Simulation summary

Task: estimate the r²SCAN result for Hf3CoRh2Bi3 [I-4m2].
Answer: ΔHf -0.6 eV atom⁻¹

Q: What does perturbation theory (r2SCAN) give for CaSb₂Te₄ [R3̄m]?
A: The electronic contribution to the dielectric constant as entered in AMSET is 17.2.

Q: What does Eliashberg theory (on r2SCAN's linear response, with PBEsol's spin-orbit correction) give for HfZrNbTe₂ [I4mm] (spin-orbit: if heavy)?
A: The r2SCAN superconducting coherence length in the clean limit, including any spin-orbit correction is 1439 nm and the product λ⟨ω²⟩ of EPC constant and mean square phonon frequency in r2SCAN, with any SOC correction is 115 meV².

Q: What does r²SCAN give for Zr2BAs [P63/mmc]?
A: The bulk modulus K is 143 GPa.

Q: What does r2SCAN+rVV10 give for Zr₃Te₂I₆ [P3̄m1]?
A: The bulk modulus K is 23 GPa.

Q: What does r²SCAN give for fluorite-type lanthanum dihydride?
A: The average volume per atom is 15 Å³ per atom.
As measured, it has a volume of 15.09 Å³/atom (diffraction).

Task: estimate the r²SCAN result for a (112̄0) slab of magnesium nitride [R3̄c].
Answer: γ_surf 1.7 J/m^2

Q: What does r2SCAN+U give for Na3V5O12 [Ia-3d]?
A: The average volume per atom is 12 Å³ per atom.

Task: estimate the r²SCAN result for BeAlAsTe [P3m1] (temperature: 300, grain: 20).
Answer: c-axis lattice thermal conductivity at 300 K from the Boltzmann transport equation with r2SCAN 37.83 W/m·K

Q: What does r²SCAN give for LuYNiRh [F4̄3m]?
A: The ΔHf is -0.6 eV atom⁻¹.

Task: estimate the r2SCAN+rVV10 result for lithium metavanadate [R3c].
Answer: ΔHf -2.5 eV atom⁻¹

Task: estimate the r²SCAN result for CoAsO₄ [Cmmm].
Answer: average volume per atom 9 Å³ per atom

Task: estimate the r2SCAN+rVV10 result for Tl₂Ag₂TeS [P2₁/m].
Answer: computed band gap Eg 0.8 eV

Q: What does r²SCAN give for MoRe₂Os [Pmm2]?
A: The shear elastic modulus is 152 GPa and the Young's modulus of elasticity is 399 GPa.

Q: What does r2SCAN+rVV10 give for SnSO4 [P-1]?
A: The ΔHf is -1.5 eV atom⁻¹.
Measurements on SnSO4 (Pnma) find a formation enthalpy of -887 kJ/mol (298.15 K).

Q: What does r2SCAN+rVV10 give for AgMgBe2AlTe5 [C2]?
A: The magnetization M is 0.0 μ_B/atom.

Task: estimate the r²SCAN result for Sc₂AlC [P6₃/mmc].
Answer: magnetization M 0.0 μ_B/atom

Q: What does GGA-PBEsol give for a (100) slab of Pd₄H₃ [Cmmm]?
A: The E_vac − EF is 5.2 eV.

Task: estimate the r²SCAN result for GdBiFe₂O₆ [P2₁/m] (remark: the magnetic order is undecided).
Answer: largest atom-resolved magnetic moment 6.86 Bohr magnetons, magnetisation μ0M 0.00 T and lowest energy among non-FM spin configurations, referenced to FM -185 meV per magnetic atom

Q: What does r²SCAN give for Ba2PbTiO6 [Pmc21]?
A: The average volume per atom is 15 Å³ per atom.

Task: estimate the r²SCAN result for Y₂Re₃Ru [P6₃/mmc].
Answer: average volume per atom 18 Å³ per atom

Q: What does r²SCAN give for MgNi₂Ga [P6₃/mmc] (ISPIN = 1)?
A: The ΔHf is -0.3 eV atom⁻¹.

Q: What does strained cells' stresses (r2SCAN+rVV10) give for Mg₅SiSb₂ [R3̄m] (temperature: 300, bands: hse06, carriers: electrons, doping: 19)?
A: The longitudinal elastic constant supplied to AMSET is 90 GPa.

Task: estimate the r²SCAN result for Be₁₈Si₅C₁₄ [P4̄m2].
Answer: average volume per atom 8 Å³ per atom

Task: estimate the Boltzmann equation in r2SCAN+U result for AlMo(BO3)2 [R-3] (temperature: 300, grain: 20).
Answer: mean phonon Γ/ω at 300 K (r2SCAN+U BTE) 0.59 % and relative contribution of phonon coherences to the lattice thermal conductivity at 300 K (BTE, r2SCAN+U) 0.85 %

Task: estimate the r²SCAN result for indium monosulfide [I4/mcm].
Answer: average volume per atom 26 Å³ per atom
As measured, InS (Pnnm) has a volume of 23.29 Å³/atom (diffraction).

Task: estimate the HSE result for Ra₇Th(BO₃)₆ [R3̄].
Answer: computed min. direct gap 5.36 eV and computed Eg^SOC 5.26 eV

Q: What does HSE give for calcium metaborate-I (temperature: 300)?
A: The phonon thermal conductivity in the direction of highest conductivity at 300 K from HSE06 Boltzmann transport calculations is 7.80 W/m·K, the average lattice thermal conductivity without isotope scattering at 300 K from the Boltzmann transport equation using HSE06 is 4.17 W/m·K, the 4ph share of the total scattering rate of heat-carrying phonons at 300 K (HSE06 phonon BTE) is 19.8 %, the phonon mean free path at 50% cumulative lattice thermal conductivity at 300 K (BTE, HSE06) is 4.5 nm, the aa component of the lattice thermal conductivity tensor at 300 K (phonon Boltzmann equation, DFT-HSE06) is 1.98 W/m·K and the bb component of the lattice thermal conductivity tensor at 300 K (BTE with HSE06 force constants) is 7.80 W/m·K.

Task: estimate the r²SCAN result for alpha-PbO2-type tin dioxide [Pbcn].
Answer: bulk modulus K 200 GPa
When it is measured, the bulk modulus is 199 GPa (powder, X-ray diffraction in a diamond anvil cell).

Task: estimate the r2SCAN+rVV10 result for LiIn3As2Se2 [P-4m2].
Answer: shear elastic modulus 21 GPa and Young's modulus of elasticity 54 GPa

Q: What does r²SCAN give for BaNdNbVO₆ [P4̄2₁m] (remark: 4f levels left out)?
A: The computed band gap Eg is 0.0 eV.

Q: What does HSE give for CdIn₂TiO₆ [R3]?
A: The computed min. direct gap is 3.84 eV.